First-principles data

HSE06 hybrid DFT run on Ni₃Sb₄O₆F₆ (I4̄3m, #217) (remark: not the ground state) finished: a-axis lattice constant = 8.128 Å [experiment: a = 8.078 Å (293 K, diffraction)]
HSE06 hybrid DFT run on MgAlNO (Pca2₁, #29), copper dopant on a magnesium site (CuMg), 1 in 8 finished: a-axis lattice constant = 5.516 Å, lattice parameter b = 6.359 Å, c lattice constant = 5.054 Å, mean distance between the dopant and its 4 nearest neighbours = 2.025 Å, volume change per atom = -0.073 %
r2SCAN meta-GGA run on Fe4Pt3Ni (P4/mmm) finished: a-axis lattice constant = 2.703 Å, c lattice constant = 14.56 Å
r2SCAN meta-GGA run on CaRhGe3 (I4mm), Zr substituting for Ca, 1 in 5 finished: a-axis lattice constant = 4.334 Å, c lattice constant = 10.12 Å, mean distance between the dopant and its 17 nearest neighbours = 3.330 Å, volume change per atom = -1.498 %